Rb₃KMn₂Cl₈ (P-3m1) was studied in HSE06 hybrid DFT, where its calculated E_gap equals 5.2 eV.

Cs₂KBO₃ (C2) was studied in HSE06 hybrid DFT, where its calculated E_gap equals 4.0 eV.

Ce2Ir3Ge5 (Ibam) was studied in r2SCAN meta-GGA, where its calculated E_gap equals 0.0 eV.

Within HSE06 hybrid DFT, NiMn₂O₄ (Imma) is found to have a calculated E_gap of 1.4 eV.

K2ThP2 (P-3m1) was studied in r2SCAN+rVV10, where its calculated E_gap equals 1.4 eV.

Within HSE06 hybrid DFT, K₂SrPaS₄ (P2/m) is found to have a calculated E_gap of 2.0 eV.

MnTaMoO6 (P42nm) was studied in HSE06 hybrid DFT, where its calculated E_gap equals 1.8 eV.

Within HSE06 hybrid DFT, monoclinic CsSnCl3 (P21/c) is found to have a calculated E_gap of 3.6 eV. As measured, CsSnCl3 (P21/c) has an optical gap of 3.33 eV (at room temperature, by UV-visible absorption spectroscopy, on a powder).

Within HSE06 hybrid DFT, NaCrO(PO₄) (C2/c) is found to have a calculated E_gap of 1.4 eV.

Within r2SCAN+rVV10, CsPrTiS₄ (P2₁/m) (remark: 4f levels left out) is found to have a calculated E_gap of 2.5 eV.

Within HSE06 hybrid DFT, K₂ReOCl₅ (Pnma) is found to have a calculated E_gap of 2.3 eV.

NiPd₁₄Au (Amm2) was studied in r2SCAN meta-GGA, where its calculated E_gap equals 0.0 eV.

BaPtWO₆ (P312) was studied in r2SCAN meta-GGA, where its calculated E_gap equals 2.1 eV.

Cs2KV2F7 (I4/mmm) was studied in r2SCAN+U, where its calculated E_gap equals 2.8 eV.

TlCaRhF₆ (Imma) was studied in HSE06 hybrid DFT, where its calculated E_gap equals 3.5 eV.

TlBi₂ScO₆ (R3) was studied in HSE06 hybrid DFT, where its calculated E_gap equals 3.6 eV.

Within HSE06 hybrid DFT, Mg2ZnBi2 (P3m1) is found to have a calculated E_gap of 0.0 eV.

Cs₂PbNp₃S₈ (R3m) was studied in HSE06 hybrid DFT, where its calculated E_gap equals 2.3 eV.

Within HSE06 hybrid DFT, C₇H₇BrO₂ (P2₁) is found to have a calculated E_gap of 5.8 eV.

Within HSE06 hybrid DFT, CrTa₂F₁₂ (P-1) is found to have a calculated E_gap of 3.5 eV.

Y₄Rh₂IrCu (P4/mmm) was studied in r2SCAN meta-GGA, where its calculated E_gap equals 0.0 eV.

CrAsSe₃ (Pnma) was studied in HSE06 hybrid DFT, where its calculated E_gap equals 1.1 eV.

C12H8Cl2CoN4S2 (P-1) was studied in r2SCAN+rVV10, where its calculated E_gap equals 1.0 eV.

CsAgPdCl₆ (P312) was studied in HSE06 hybrid DFT, where its calculated E_gap equals 1.7 eV.

Within HSE06 hybrid DFT, C₁₈H₁₈Br₂N₂ (P2₁/c) is found to have a calculated E_gap of 4.2 eV.

Within HSE06 hybrid DFT, Na₃Li₃CdCl₈ (R-3m) is found to have a calculated E_gap of 5.6 eV.

SnO2 (Pbcn) was studied in GW (G0W0 from r2SCAN), where its calculated E_gap equals 3.5 eV. In the lab, SnO2 (P42/mnm) shows a band gap of 3.6 eV (bulk).

Within HSE06 hybrid DFT, YBiO₃ (Pnma) is found to have a calculated E_gap of 3.9 eV. Experiment gives YBiO3 (defective fluorite-type cubic, Fm-3m) a smallest direct gap of 3.6 eV (film, spectroscopic ellipsometry and optical transmission).

Within r2SCAN meta-GGA, BaSrIn (C2/m) is found to have a calculated E_gap of 0.0 eV.

Within r2SCAN meta-GGA, Li3InAs2 (Ibam) is found to have a calculated E_gap of 0.7 eV.

Within HSE06 hybrid DFT, C10H6O4 (P21/c) is found to have a calculated E_gap of 2.5 eV.

Ba2ZnCl6 (P21/c) was studied in r2SCAN+rVV10, where its calculated E_gap equals 5.2 eV.